DFT results

compound & space group & case & method & result & measured \\
\hline
Sn2Rb2S3 & No. 14 & temperature: 300 & r2SCAN+rVV10 & c-axis κ_lat at 300 K from first-principles Boltzmann transport (r²SCAN) 0.35 W/m-K & - \\
AlSrSiN3 & No. 9 & temperature: 300 & r²SCAN & c-axis κ_lat at 300 K from first-principles Boltzmann transport (r²SCAN) 20.70 W/m-K & - \\
Cu2GaBS4 & I-42m & temperature: 300 & r²SCAN & c-axis κ_lat at 300 K from first-principles Boltzmann transport (r²SCAN) 6.71 W/m-K & - \\
Sc2O2Se & P-3m1 & temperature: 300 & r²SCAN & c-axis κ_lat at 300 K from first-principles Boltzmann transport (r²SCAN) 10.92 W/m-K & - \\
CuCd2GaTe4 & I-4 & temperature: 300, grain: 20 & r²SCAN & c-axis κ_lat at 300 K from first-principles Boltzmann transport (r²SCAN) 4.53 W/m-K & - \\
chalcopyrite CuGaTe2 & I-42d & temperature: 300, grain: 2 & r2SCAN+rVV10 & c-axis κ_lat at 300 K from first-principles Boltzmann transport (r²SCAN) 13.20 W/m-K & thermal conductivity = 8 W/(m K) (polycrystal, 295 K, laser flash with Dulong-Petit heat capacity) \\
Ge2Te3 & No. 12 & temperature: 300 & r2SCAN+rVV10 & c-axis κ_lat at 300 K from first-principles Boltzmann transport (r²SCAN) 0.35 W/m-K & - \\
CdAg2SiTe4 & No. 121 & temperature: 300 & r²SCAN & c-axis κ_lat at 300 K from first-principles Boltzmann transport (r²SCAN) 0.87 W/m-K & - \\
CaBi4O9 & Cmc21 & temperature: 300 & r²SCAN & c-axis κ_lat at 300 K from first-principles Boltzmann transport (r²SCAN) 2.59 W/m-K & - \\
ordered Sr0.8Ca0.2O & No. 166 & temperature: 300 & r²SCAN & c-axis κ_lat at 300 K from first-principles Boltzmann transport (r²SCAN) 7.04 W/m-K & - \\
SnZnAsP & No. 9 & temperature: 300 & r2SCAN+rVV10 & c-axis κ_lat at 300 K from first-principles Boltzmann transport (r²SCAN) 23.37 W/m-K & SnZnAsP (alloy, I-42d): thermal conductivity = 2.3 W/(m K) (300 K, flash thermal diffusivity) \\
MgTeO4 & No. 14 & temperature: 300 & r2SCAN+rVV10 & c-axis κ_lat at 300 K from first-principles Boltzmann transport (r²SCAN) 26.15 W/m-K & - \\
PbSrGeO5 & No. 2 & temperature: 300 & r²SCAN & c-axis κ_lat at 300 K from first-principles Boltzmann transport (r²SCAN) 1.39 W/m-K & - \\
SnMgAsP & No. 9 & temperature: 300 & r²SCAN & c-axis κ_lat at 300 K from first-principles Boltzmann transport (r²SCAN) 14.77 W/m-K; lattice thermal conductivity enhancement on isotopic purification at 300 K (r2SCAN) 3.2 % & - \\
ordered Cd0.5Zn0.5GeP2 & No. 18 & temperature: 300 & r²SCAN & c-axis κ_lat at 300 K from first-principles Boltzmann transport (r²SCAN) 14.80 W/m-K; lattice thermal conductivity enhancement on isotopic purification at 300 K (r2SCAN) 4.25 % & - \\
AgCdAlTe3 & C2221 & temperature: 300 & r²SCAN & c-axis κ_lat at 300 K from first-principles Boltzmann transport (r²SCAN) 2.10 W/m-K & - \\